DFT results

| Compound | Space group | Case | Method | Remark | Result | experiment |
|---|---|---|---|---|---|---|
| wurtzite HgTe | P6_3mc, No. 186 | (11-20) surface, 6.9 Å film | HSE06 | - | electron affinity 3.8 eV | HgTe (F-43m): electron affinity 5.5 eV |
| S2 Se2 Sn1 Zr1 | Cm, No. 8 | - | PET-MAD-S 1.6 (machine-learned potential) | doubtful: it includes the strain energy of another functional's geometry | formation energy -1.0 eV per atom | - |
| C2 Ti1 Zr1 | Pmmn, No. 59 | (010) surface, 6.8 Å film | PBE | - | density of states within about 0.2 eV of the Fermi level 0.184 states/eV per atom | - |
| In2TeSe | R3m | - | r2SCAN+D3(BJ) | - | theoretical band gap 0.6 eV | - |
| InGa3Sb4 | P-43m | - | MACE-MPA-0 (machine-learned potential) | - | volume 31 Å³ per atom | - |
| B1 N1 | P-6m2, No. 187 | two-dimensional (2D) nanosheet, 3 layers | LDA | - | electron affinity 1.8 eV | B1 N1 (cubic, F-43m): electron affinity -0.3 eV |
| B1 PbS | - | (001) surface, 5.9 Å film | HSEsol | - | electron affinity 2.6 eV | PbS (Fm-3m): electron affinity 4.6 eV (300 K) |
| WMoN2 | I4mm | - | PBE | - | formation energy -0.1 eV per atom | - |
| Co1 Ni2 S4 | I4_1/amd, No. 141 | neutral V_S center, 28-atom cell, from the pure elements | r2SCAN | doubtful: it includes the strain energy of another functional's geometry | formation energy 2.2 eV | - |
| VO2 | - | (100) film, about 11 Å thick, with Se for the outermost O | PBE | - | work function 4.9 eV | - |
| Br2 Cr1 Ga1 S2 | Pmm2, No. 25 | two-dimensional (2D) nanosheet, 1 layer | HSE06 | - | largest spin moment on one atom 3.068 μB | - |
| Al2 Ni1 Pt1 | Pmn2_1, No. 31 | - | PBEsol | - | density of states within about 0.4 eV of the Fermi level 0.362 states/eV per atom | - |
| TiSiO4 | Cmmm | - | PBE | - | theoretical band gap 1.1 eV | - |
| Mo4 W1 | C2/m, No. 12 | - | EAM (force field) | - | volume 16 Å³ per atom | - |
| Ga4 Li1 Ru1 | P4/mmm, No. 123 | Zn_Li center, 1 in 4 | PBE | - | density of states within about 0.4 eV of the Fermi level 0.358 states/eV per atom | - |
| Mg1 Te3 Zn2 | P3m1, No. 156 | neutral O_i center, 24-atom cell, from the pure elements | MACE-MPA-0+D3(BJ) (machine-learned potential) | - | formation energy -1.8 eV | - |
| Hf1 N2 Ta1 | P-6m2, No. 187 | (11-20) surface, 4.5 Å film | PBEsol | - | work function 4.0 eV | - |
| Fe1 Ni1 | P4mm, No. 99 | Al_Fe center (site 1 of 4), 25% Al | PBEsol | - | density of states within about 0.4 eV of the Fermi level 0.842 states/eV per atom; spin polarisation near the Fermi level -38.63 %; net spin moment of the cell 9.341 μB; largest spin moment on one atom 2.714 μB | - |
| Hf1 N6 Zr5 | C2/m, No. 12 | F_N center (next to 2 Hf and 4 Zr), 16.7% F | PBEsol | - | density of states within about 0.4 eV of the Fermi level 0.373 states/eV per atom | - |
| Hf1 S3 Se1 Zr1 | Pm, No. 6 | two-dimensional (2D) nanosheet, 2 layers | PBE+D3(BJ) | - | electron affinity 5.2 eV | - |
| Li4PbSe2I2 | P4/mmm | - | PBE | - | elastic constant C13 14.17 GPa; elastic constant C33 33.10 GPa; elastic constant C44 8.50 GPa; Poisson's ratio (Hill average) 0.288 | - |
| Al1 Fe1 La2 O6 | R-3, No. 148 | (11-20) surface, 8.3 Å film | PBE | not the ground state | magnetic moment 0.5 μB per atom | - |
| Al2 Ga2 S1 Se3 | P3m1, No. 156 | Cl_S center (site 1 of 2), 12.5% Cl | r2SCAN+D3(BJ) | - | net spin moment of the cell 1 μB; largest spin moment on one atom 0.054 μB | - |
| Ga1 S1 | - | Br_S center in a sheet, 1 in 18 | PBE | doubtful: it includes the strain energy of another functional's geometry | substitution energy 1.6 eV | - |
| C3 N1 Zr4 | Pm-3m, No. 221 | neutral V_C center, 32-atom cell | PBE | - | density of states within about 0.4 eV of the Fermi level 0.235 states/eV per atom | - |
| PbSiO3 | Pm-3m | F substituting for O, 1 in 24 | PBE+D3(BJ) | doubtful | net spin moment of the cell 0.388 μB; largest spin moment on one atom 0.032 μB | - |
| K1 O1 | P-62m, No. 189 | Cl_O center (site 1 of 2), 1 in 18 | LDA | doubtful: it includes the strain energy of another functional's geometry | substitution energy 0.1 eV | - |
| L12 Pt3Pb | Pm-3m | neutral Pt vacancy, 32-atom cell, Pb-rich | PBEsol | - | formation energy 0.2 eV | - |
| stishovite (SiO2) | P4_2/mnm, No. 136 | (001) surface, 5.4 Å film | PBEsol | - | ionization energy 8.0 eV | SiO2 (amorphous): ionisation energy 9.4 eV |
| Ge3Si | R3m | (11-20) surface, 5.9 Å film, hydrogen-capped | PBEsol+D3(BJ)-ATM | - | ionization energy 4.5 eV | - |
| high-pressure cubic PdF2 | - | (001) surface, 10.5 Å film | r2SCAN | doubtful: the cells may differ in a second way, such as a distortion that only some of them made, so their differences needn't come from the stated change | ionization energy 6.8 eV | - |
| alpha-PbO2-type GeO2 | Pbcn, No. 60 | - | PBEsol | - | volume 9 Å³ per atom | GeO2 (P42/mnm): volume 9.22 Å³/atom (diffraction) |